Crystal  Space group  System  Method  Remark  Result  measured
spinel Y2CdS4  Fd-3m  -1.5% biaxial strain in the (001) plane  PET-OMat-S (machine-learned potential)  -  volume 25.4 Å³ per atom  -
lead telluride  P6$_3$/mmc, #194  -  GLLB-SC  -  mean electron mass 0.19 electron masses  PbTe (halite, Fm-3m): electron mass 0.21 m_e (density-of-states)
Mo2SeS3  -  sheet  DFT (r2SCAN)  doubtful  electron affinity 3.85 eV  -
HgCdSe2  P3m1  at 4 GPa  MACE-MPA-0 (machine-learned potential)  -  volume 28.2 Å³ per atom  -
ordered AlSb$_{0.5}$As$_{0.5}$  Pmn2$_1$, #31  -  DFT (r2SCAN)  -  energy of formation -0.42 eV per atom  -
Br1 K1 O3  R3m, #160  -  DFT (PBEsol)  -  hole mass (harmonic mean over directions) 1.353 m_e  -
ordered Cd$_{0.5}$Hg$_{0.25}$Zn$_{0.25}$Se  P3m1, #156  -  Stillinger-Weber (force field)  -  bulk modulus 56 GPa  -
ordered Ba$_{0.5}$Sr$_{0.5}$Zr$_{0.5}$Ti$_{0.5}$O$_3$  P4/nmm, #129  -  DFT (PBEsol)  -  volume 13.2 Å³ per atom  -
Pb1 S2 Sb1  P6$_3$/mmc, #194  -  DFT (r2SCAN)  -  density 5.963 g/cm³; mean distance to the nearest neighbour 2.765 Å; lattice constant a 3.735 Å; lattice constant c 18.12 Å; mean distance from the Sb site to its 6 nearest neighbours 2.740 Å  -
Co1 Fe1  Cmmm, #65  uniaxial strain ε = +0.75% along [001]  DFT (PBEsol)  -  volume 11.1 Å³ per atom  unstrained Co1 Fe1 (Pm-3m): volume 11.66 Å³/atom (diffraction)
Ba2ZrNbO6  P4/mmm  -  DFT (PBEsol)  -  volume 14.1 Å³ per atom  -
α-quartz germanium dioxide  P3$_2$21, #154  ε$_{biax}$ = +2% in the (0001) plane  DFT (PBEsol)  doubtful  hole mass (harmonic mean over directions) 3.896 m_e  -
Mg2GeZnO4  P4mm  -  hybrid DFT (HSE06)  -  calculated smallest direct gap 3.009 eV  -
Cd2 Mg2 Ni1 Zn1  F222, #22  uniaxial strain ε = +1% along [100]  DFT (r2SCAN)  -  lattice constant a 5.403 Å; lattice constant b 8.623 Å; lattice constant c 18.39 Å; density 6.165 g/cm³; mean distance to the nearest neighbour 2.637 Å; shortest distance from Cd to its first shell of neighbours 2.692 Å  -
indium monoselenide  -  ultrathin sheet  DFT (r2SCAN)  -  electron affinity 3.60 eV  -
GeSi4  R-3m  +0.75% uniaxial strain along [1-100]  GFN1-xTB (tight binding)  -  energy relative to the unstrained cell 0.464 meV/atom; uniaxial stress, positive in tension 0.879 GPa  -
Mo1 Rh1  R$\bar{3}$m, #166  ε$_{biax}$ = +2% in the (0001) plane  PET-OMAD-S (machine-learned potential)  -  lowest optical phonon at the zone centre (negative if imaginary) 109.1 cm⁻¹  -
Cl1 N1 Pb1 Zn1  P3m1, #156  -  DFT (LDA)  -  mean electron mass 0.33 electron masses  -
C1 Hf1 In1 Zr1  P$\bar{6}$m2, #187  -  rev-vdW-DF2  -  density of states within about 0.2 eV of the Fermi level 0.271 states/eV per atom  -
Hg1 S2 Se1 Zn2  P3m1, #156  -  DFT (PBEsol)  -  elastic constant C13 45.60 GPa; elastic constant C33 120.9 GPa; elastic constant C44 21.75 GPa  -
Nb1 O3 Pb1  Pm$\bar{3}$m, #221  -  MACE-MPA-0 (machine-learned potential)  -  bulk modulus 176 GPa  -
barium antimonate  P$\bar{3}$1m, #162  ε$_{biax}$ = +1.2% in the (0001) plane  PBE0  -  calculated smallest direct gap 5.060 eV  -
Ru3 Sb4  C2/m, #12  -  PET-OMAD-S (machine-learned potential)  -  volume 19.5 Å³ per atom  -
ordered W$_{0.5}$Mo$_{0.5}$C  Pmm2, #25  uniaxial strain ε = +0.8% along [010]  DFT (PBEsol)  -  volume 10.3 Å³ per atom  -
Bi1 Ge2 Sb3 Te8  Pm, #6  ε$_{biax}$ = +0.75% in the (001) plane  HSE06@PBE  doubtful: the step to a band edge, which was taken from another method's bands, may not hold here  calculated smallest direct gap 0.450 eV  -
F6 K2 Mg1 Sn1  C2/m, #12  -  PET-OMat-S+D3(BJ) (machine-learned potential)  -  bulk modulus 47 GPa  -
B2 Ir3 Mn2 Pt3  P4mm, #99  -  MACE-MPA-0 (machine-learned potential)  -  energy of formation -0.10 eV per atom  -
La2Si2O7  P21/m  -  MACE-MPA-0+D3(BJ) (machine-learned potential)  -  volume 14.8 Å³ per atom  La2Si2O7 (P-1): volume 13.17 Å³/atom (diffraction)
tantalum ditelluride  R3m, #160  -  PBE+D3(BJ)  -  density of states within about 0.2 eV of the Fermi level 0.868 states/eV per atom; mean Fermi velocity 2.705 10⁵ m/s; Drude plasma energy (mean over directions) 2.707 eV; Drude plasma energy (in the basal plane) 3.212 eV; Drude plasma energy (along c) 1.163 eV; resistivity times mean free path, ρλ (mean over directions) 18.81 10⁻¹⁶ Ω m²  TaTe2 (C2/m): plasma energy 2.83 eV (in the basal plane, 300 K, ab-plane reflectance)
GaAl3P2As2  Pm  -  GLLB-SC  -  calculated smallest direct gap 2.204 eV  -
4H-silicon carbide  P6$_3$mc, #186  under biaxial strain of +2.25% in the (0001) plane, other dimensions fixed  DFT (LDA)  -  mean distance to the nearest neighbour 1.895 Å; shortest distance from C to its first shell of neighbours 1.892 Å; longest distance from C to its first shell of neighbours 1.913 Å  -
Ge1 O16 Ti1 Zr6  C2, #5  ε$_{biax}$ = -1.2% in the (001) plane  DFT (r2SCAN)  -  hole mass (harmonic mean over directions) 2.426 m_e; energy relative to the unstrained cell 2.623 meV/atom; mean in-plane stress, positive in tension -3.018 GPa  -